We ran r²SCAN+D3(BJ) on monoclinic C4O6 [No. 14] (4 GPa) and found that its first-shell O bond distance (max.) is 1.382 angstrom and its volume strain ε_V is -14.18 %.
We ran HSE06 on trigonal NiIn2SnBi [No. 156] and found that its bulk modulus is 54 GPa.
We ran GGA-PBEsol on monoclinic SrHfP2O8 [No. 12] and found that its calculated VBM–CBM gap is 4.71 eV.
We ran r²SCAN on orthorhombic ZrNiGeSi [No. 31] and found that its ρ(300 K) is 58.9 micro-ohm cm.
When cubic Mo6IrPt [No. 200] is calculated with PET-OMAD-S (machine-learned potential), the cell volume per atom is 15.1 Å^3/atom.
When rhombohedral K3Cu3Sb2 [No. 166] is calculated with PET-OMAD-S (machine-learned potential), the arithmetic mean of the Voigt and Reuss shear moduli is 10.25 GPa, the Hill-averaged Young's modulus is 26.54 GPa, the elastic stiffness coefficient c11 is 35.53 GPa, the elastic stiffness coefficient c12 is 13.98 GPa, the elastic stiffness coefficient c13 is 13.56 GPa and the elastic stiffness coefficient c33 is 41.35 GPa.
We ran r²SCAN on Ca2Mg4Te3S3 [C2/m] and found that its cell volume per atom is 24.4 Å^3/atom.
We ran r²SCAN on tetragonal Cd4ZnGa [No. 123] and found that its ρλ along the c-axis is 9.425 10⁻¹⁶ Ω m².
We ran GFN1-xTB (tight binding) on ScAl4P5 [I-4] and found that its elastic stiffness coefficient c44 is 39.43 GPa, its Poisson's ratio (Voigt–Reuss–Hill average) is 0.323, its longitudinal acoustic velocity (polycrystalline average) is 6.772 km/s, its transverse elastic wave velocity in the polycrystal is 3.465 km/s and its Debye temperature from elastic constants is 416.2 K.
When tetragonal AgAuAl2S4 [No. 82] is calculated with N12, the m_e* is 0.23 m0.
When BeMg2O3 [Imm2] is calculated with PET-OMat-S (machine-learned potential), the arithmetic mean of the Voigt and Reuss shear moduli is 63.32 GPa, the Hill-averaged Young's modulus is 164.0 GPa, the Poisson's ratio (Voigt–Reuss–Hill average) is 0.295, the longitudinal acoustic velocity (polycrystalline average) is 8.782 km/s, the transverse elastic wave velocity in the polycrystal is 4.735 km/s and the Debye temperature from elastic constants is 722.1 K.
We ran r²SCAN on trigonal Cd3SSe2 [No. 156] and found that its cell volume per atom is 27.7 Å^3/atom.
We ran HSE06 on MgSc2Ni [P4/mmm] (remark: without LO-TO splitting) and found that its maximum zone-center phonon frequency (no LO-TO splitting) is 250 cm^-1.
We ran r²SCAN on cubic Cs2RbIrH6 [No. 225] and found that its formation enthalpy is -0.44 eV/atom.
When rhombohedral ordered Sn0.125Ge0.125Si0.75 [No. 146] is calculated with GGA-PBEsol, the formation enthalpy is 0.15 eV/atom.
When KGaPH [P3m1] is calculated with TASK, the calculated direct band gap is 3.190 eV.
We ran r²SCAN on NiRu2 [P-3m1] and found that its electronic density of states near the Fermi level (within about 0.2 eV) is 1.348 states/eV per atom, its average band velocity magnitude at E_F is 3.785 10⁵ m/s, its Drude plasma energy ħω_p averaged over directions is 7.553 eV, its ab-plane unscreened plasma frequency is 8.131 eV, its c-axis Drude plasma frequency is 6.241 eV and its direction-averaged ρλ is 4.341 10⁻¹⁶ Ω m².
We ran GGA-PBEsol on NbAsP [C2/m] and found that its bulk modulus is 150 GPa.
When thortveitite (Sc2Si2O7) [C2/m] is calculated with optB88-vdW, the calculated VBM–CBM gap is 4.38 eV.
When TaVMoRh [F-43m] is calculated with GGA-PBEsol, the cell volume per atom is 14.8 Å^3/atom.
We ran MS-PBEl on orthorhombic MgNbPt2 [No. 65] and found that its electronic density of states near the Fermi level (within about 0.4 eV) is 0.399 states/eV per atom.
When tetragonal WMoSn [No. 139] ((001) biaxial strain, ε_∥ = +1%, ε_⊥ = 0) is calculated with GGA-PBEsol (remark: without LO-TO splitting), the maximum zone-center phonon frequency (no LO-TO splitting) is 245 cm^-1.
When AuAlS2 [I-42d] is calculated with r²SCAN (remark: without LO-TO splitting), the maximum zone-center phonon frequency (no LO-TO splitting) is 445 cm^-1.
When tetragonal In2GaAl3P6 [No. 115] is calculated with GGA-PBEsol (remark: without LO-TO splitting), the maximum zone-center phonon frequency (no LO-TO splitting) is 446 cm^-1.
We ran r²SCAN on orthorhombic Au2O3 (gold sesquioxide) [No. 43] and found that its formation enthalpy is -0.14 eV/atom. Measurements on Au2O3 (Fdd2) find a formation enthalpy of -12.98 kJ/mol (298 K).
We ran SCAN on tetragonal GaVO4 (gallium orthovanadate) [No. 82] (2 GPa) and found that its calculated VBM–CBM gap is 3.78 eV.
When SnTe [Pnma] is calculated with HISS+SOC, the calculated direct band gap is 0.960 eV. In the lab, SnTe (Fm-3m) shows a band gap of 0.18 eV.
We ran PET-OMat-S (machine-learned potential) on orthorhombic FeGe2 (iron digermanide) [No. 69] and found that its cell volume per atom is 14.6 Å^3/atom.
When chalcopyrite silver gallium ditelluride (+3% biaxial strain parallel to (110)) is calculated with DD-r²SCANH, the calculated VBM–CBM gap is 1.10 eV. Experimentally, unstrained AgGaTe2 (I-42d) has a band gap of 1.32 eV.
We ran HSEsol on orthorhombic CuAgO [No. 63] and found that its calculated VBM–CBM gap is 1.87 eV.
We ran GGA-PBEsol on tetragonal RhPt3 [No. 123] and found that its ρ(300 K) is 9.8 micro-ohm cm.
When orthorhombic Hf3TiIn [No. 44] is calculated with LDA, the electronic density of states near the Fermi level (within about 0.4 eV) is 1.168 states/eV per atom.